When Ga$_3$P$_2$As (Cm) (Cm-ordered) is calculated with GFN1-xTB (tight binding), the V/N is 22.9 A^3/atom. When MgCd$_5$S$_6$ (P3m1) (in the MgCd$_5$Se$_6$ lattice) is calculated with PET-OMAD-S+D3(BJ) (machine-learned potential) (remark: without LO-TO splitting), the ω$_{max}$(Γ) is 317 1/cm. We ran r²SCAN on ZrTa3Si8 (Amm2) and found that its density is 7.756 g/cm3, its average nearest-neighbor distance ⟨d$_{NN}$⟩ is 2.520 Å, its unit-cell edge length a is 7.169 Å, its lattice parameter b is 3.579 Å, its c-axis length is 14.34 Å and its ⟨d⟩ from the Ta site to its 10 NNs is 2.720 Å. When HfSiC2 (P3m1) is calculated with GGA-PBEsol, the directional harmonic mean hole mass ⟨1/m$_h$*⟩⁻¹ is 1.043 m₀, the Hill-averaged shear modulus G$_H$ is 42.97 GPa, the Hill-averaged Young's modulus is 119.2 GPa, the C$_{11}$ is 301.8 GPa and the C$_{12}$ is 99.92 GPa. We ran CHGNet 0.3.0 (machine-learned potential) on W2O3S3 (Cmmm) and found that its lowest zone-center optical phonon frequency (negative if imaginary) is -192.4 1/cm. When Na$_2$AlBC$_2$ (P$\bar{6}$m2) (pressurized to 2 GPa) is calculated with GGA-PBEsol, the V/N is 12.2 A^3/atom. We ran PET-MAD-S 1.6 (machine-learned potential) on TaVS$_5$ (C2/m) (remark: without LO-TO splitting) and found that its ω$_{max}$(Γ) is 481 1/cm. When a 2D sheet of BeSiCSe is calculated with GGA-PBE, the heat of formation is 0.28 eV per atom. We ran r²SCAN on LiLaGeP$_2$ (Pmmm) (in the LiLaSnP$_2$ lattice) and found that its D(E) averaged from about 0.2 eV below to about 0.2 eV above E$_F$ is 0.296 states/eV per atom. Measurements on Sc6CoTe2 (P-62m) find a = 7.718 Å (polycrystal, 295 K, powder X-ray diffraction). We ran GGA-PBEsol on Sc$_6$CoTe$_2$ (P$\bar{6}$2m) and found that its density is 5.172 g/cm3, its average nearest-neighbor distance ⟨d$_{NN}$⟩ is 2.806 Å, its unit-cell edge length a is 7.652 Å, its c-axis length is 3.697 Å and its ⟨d⟩ from the Co site to its 6 NNs is 2.580 Å. When ordered AlAs$_{0.4}$Sb$_{0.6}$ (I$\bar{4}$m2) ((001) in-plane biaxial strain of +1.5%) is calculated with PBE+D3(BJ), the strain energy is 3.337 meV/atom and the mean in-plane stress σ$_∥$ (positive = tensile) is 1.318 GPa. When half-Heusler YNiBi is calculated with MACE-MPA-0 (machine-learned potential), the speed of sound (longitudinal, polycrystalline) is 4.393 km s⁻¹, the speed of sound (shear waves, polycrystal) is 2.446 km s⁻¹ and the θ$_D$ from elastic constants is 285.5 K. We ran GGA-PBEsol on YScInN$_3$ (Imm2) (ε$_{biax}$ = -2.4% in the (001) plane, all other strains zero) and found that its strain energy is 22.82 meV/atom and its mean in-plane stress σ$_∥$ (positive = tensile) is -12.12 GPa. We ran optB86b-vdW on Th$_3$Au$_4$ (R$\bar{3}$) and found that its D(E) averaged from about 0.4 eV below to about 0.4 eV above E$_F$ is 0.985 states/eV per atom. We ran MS2 on LuGa$_2$AlO$_6$ (R3) and found that its calculated direct band gap is 3.557 eV. We ran MACE-MPA-0 (machine-learned potential) on Sc$_2$Ti$_2$O$_7$ (Fd$\bar{3}$m) and found that its speed of sound (longitudinal, polycrystalline) is 8.825 km s⁻¹, its speed of sound (shear waves, polycrystal) is 4.848 km s⁻¹ and its θ$_D$ from elastic constants is 725.6 K. When GaAlTe3 (C2/m) is calculated with GGA-PBE, the heat of formation is -0.29 eV per atom. When CrTiNbN$_3$ (P$\bar{3}$m1) (+3.6% [0001] uniaxial strain, lateral dimensions fixed) is calculated with GGA-PBEsol, the D(E) averaged from about 0.4 eV below to about 0.4 eV above E$_F$ is 0.495 states/eV per atom, the spin polarization around the Fermi energy is 8.96 %, the maximum atom-resolved spin moment is 2.305 μB and the axial stress under uniaxial loading (tensile positive) is 13.69 GPa. When GaBSb$_2$ (P3m1) is calculated with GGA-PBEsol, the D(E) averaged from about 0.2 eV below to about 0.2 eV above E$_F$ is 0.105 states/eV per atom. When CaCrO2 (P4/mmm) is calculated with GGA-PBE, the V/N is 12.2 A^3/atom. When TaAl$_2$ (P6$_2$22) (pressurized to 16 GPa) is calculated with GGA-PBEsol, the volume strain ε$_V$ is -9.303 %. We ran GGA-PBEsol on GaBO$_2$S (Ima2) (sheared by +1.2% between the [010] and [001] axes) and found that its calculated band gap is 1.58 eV. We ran mBJ on Pb$_2$HfTiO$_6$ (Fm$\bar{3}$m) ([110] axis strained uniaxially by -2.4%) and found that its directional harmonic mean hole mass ⟨1/m$_h$*⟩⁻¹ is 0.544 m₀. We ran r²SCAN on SiCO4 (P21) (remark: doubtful) and found that its directional harmonic mean hole mass ⟨1/m$_h$*⟩⁻¹ is 2.652 m₀.